DFT results

PBEsol+D3 run on Rb4HCl3 (P4/mmm) (remark: without LO-TO splitting) finished: ω_max(Γ) = 541 cm⁻¹
LDA run on SnMoS4 (P-6m2), ε_biax = -0.75% in the (0001) plane (remark: without LO-TO splitting) finished: ω_max(Γ) = 438 cm⁻¹
PBEsol run on ordered Hf0.5Ti0.5B2 (P6/mmm) (remark: without LO-TO splitting) finished: ω_max(Γ) = 867 cm⁻¹
PET-OMat-S (machine-learned potential) run on LiGaTe2 (R3m) (remark: without LO-TO splitting) finished: ω_max(Γ) = 374 cm⁻¹ [lab value: LiGaTe2 (I-42d): highest zone-centre phonon = 340 cm⁻¹ (Raman and infrared spectra)]
LDA run on CdZn3O4 (C2/m), on the lattice of MgZn3O4 (remark: without LO-TO splitting) finished: ω_max(Γ) = 586 cm⁻¹
MACE-MPA-0 (machine-learned potential) run on Ga5NP4 (R3m) (remark: without LO-TO splitting) finished: ω_max(Γ) = 528 cm⁻¹
PET-MAD-S 1.6 (machine-learned potential) run on ScGaAlN3 (P3m1) (remark: without LO-TO splitting) finished: ω_max(Γ) = 741 cm⁻¹
r²SCAN run on rock-salt scandium monosulfide (Fm-3m) (remark: without LO-TO splitting) finished: ω_max(Γ) = 316 cm⁻¹
PBE run on ordered AlSb0.75As0.25 (P-43m) (remark: without LO-TO splitting) finished: ω_max(Γ) = 342 cm⁻¹
SevenNet-l3i5 (machine-learned potential) run on SnSeTe, sheet (remark: without LO-TO splitting) finished: ω_max(Γ) = 219 cm⁻¹
PBE run on WMoS2Se2, sheet, +0.8% uniaxial strain along a shortest lattice vector (remark: without LO-TO splitting) finished: ω_max(Γ) = 398 cm⁻¹
PET-OMAD-S (machine-learned potential) run on FeSe, sheet, -2% biaxial strain in its plane (remark: without LO-TO splitting) finished: ω_max(Γ) = 362 cm⁻¹
PET-OMat-S (machine-learned potential) run on ordered In0.5Ga0.5Se, 2D sheet, uniaxial ΔL/L_0 = +1.6% along the in-plane direction orthogonal to a shortest lattice vector (remark: without LO-TO splitting) finished: ω_max(Γ) = 250 cm⁻¹
PBEsol run on minrecordite CaZnC2O6 (remark: without LO-TO splitting) finished: ω_max(Γ) = 1413 cm⁻¹
PBEsol run on NaSi2N3 (Cmc2_1), -2.4% [010] uniaxial strain (remark: without LO-TO splitting) finished: ω_max(Γ) = 1099 cm⁻¹
PBEsol run on rock-salt HfN (Fm-3m) (remark: without LO-TO splitting) finished: ω_max(Γ) = 509 cm⁻¹
PBEsol run on LaSc (P4/mmm), ε_biax = -1% in the (001) plane (remark: without LO-TO splitting) finished: ω_max(Γ) = 162 cm⁻¹
PBE run on B2AlSb3 (P3m1) (remark: without LO-TO splitting) finished: ω_max(Γ) = 568 cm⁻¹
PBE run on Mg2ZnO3 (Immm), ε_biax = +2% in the (010) plane (remark: without LO-TO splitting) finished: ω_max(Γ) = 489 cm⁻¹
PBEsol run on α-zirconium, applied [0001]–[1-100] shear of +3.38% (remark: without LO-TO splitting) finished: ω_max(Γ) = 168 cm⁻¹
PBE+D3(BJ) run on InBNAs (P-6m2) (remark: without LO-TO splitting) finished: ω_max(Γ) = 723 cm⁻¹
PBE run on C15 CaPd2 (Fd-3m) (remark: without LO-TO splitting) finished: ω_max(Γ) = 246 cm⁻¹
PBE run on ordered Sc0.5Al0.5N (P3m1), P = 16 GPa (remark: without LO-TO splitting) finished: ω_max(Γ) = 730 cm⁻¹
LDA run on ordered Sc0.5Ga0.5N (P3m1), same cell size and shape as InGaN2 (remark: without LO-TO splitting) finished: ω_max(Γ) = 597 cm⁻¹